DFT results

r²SCAN predicts that Zr2AlSi2 (space group P4/mbm) has a mean atomic volume of 17.2 Å³/atom. HSE predicts that Zn3BeS4 (space group I-42m) has a mean atomic volume of 18.4 Å³/atom. r²SCAN gives Tm2Mo3Si4 (space group P21/c) a mean atomic volume of 16.4 Å³/atom. r2SCAN+U gives Fe4Ti2O9 (space group P1) a mean atomic volume of 10.5 Å³/atom. r²SCAN gives HfTiIr (space group I4mm) a mean atomic volume of 16.9 Å³/atom. r²SCAN gives inverse trirutile Mn2TeO6 (space group P21/c) a mean atomic volume of 10.7 Å³/atom. HSE06+D3 predicts that Si2Te (space group P2/c) has a mean atomic volume of 23.8 Å³/atom. Experiment gives PrCoGe (P4/nmm) a volume of 19.67 Å³/atom (diffraction). r²SCAN gives PrCoGe (space group P4/nmm) a mean atomic volume of 20.5 Å³/atom. r²SCAN predicts that ScAsS (space group Pnma) has a mean atomic volume of 18.2 Å³/atom. r²SCAN predicts that Li11ZrSb5 (space group Cm) has a mean atomic volume of 21.1 Å³/atom. vdW-DF3-opt2 gives Ba2PdCu (space group P63/mmc) a mean atomic volume of 35.5 Å³/atom. r²SCAN predicts that CaAg2Te2 (space group P-3m1) has a mean atomic volume of 27.6 Å³/atom. r2SCAN+rVV10 gives BaMnSe2 (space group Pnma) a mean atomic volume of 28.6 Å³/atom. HSE predicts that SrCa3SiN4 (space group I41/a) has a mean atomic volume of 15.8 Å³/atom. r²SCAN predicts that Ti2MoPb (space group Fm-3m) has a mean atomic volume of 17.6 Å³/atom. r²SCAN predicts that Zr3CoSi3 (space group C2/m) has a mean atomic volume of 16.5 Å³/atom. r2SCAN+rVV10 gives Ba8AgGa2 (space group C2/m) a mean atomic volume of 42.9 Å³/atom. Experiment gives Pt3Te4 (R-3m) a volume of 23.21 Å³/atom (diffraction). optB86b-vdW predicts that mitrofanovite Pt3Te4 has a mean atomic volume of 23.8 Å³/atom. In the lab, Ba3PbO (Pm-3m) shows a volume of 32.54 Å³/atom (diffraction). r²SCAN predicts that inverse perovskite Ba3PbO has a mean atomic volume of 33.1 Å³/atom. r²SCAN gives ordered Cd0.2Zn0.8S (space group I-4) a mean atomic volume of 20.6 Å³/atom. r²SCAN predicts that ZrNbBe2 (space group Amm2) has a mean atomic volume of 14.8 Å³/atom. r²SCAN predicts that half-Heusler TaRuSb has a mean atomic volume of 19.4 Å³/atom. r²SCAN gives antiperovskite Mn3CuN (space group Pm-3m) a mean atomic volume of 12.2 Å³/atom. r²SCAN predicts that BaPtBi (space group P-6m2) has a mean atomic volume of 31.4 Å³/atom.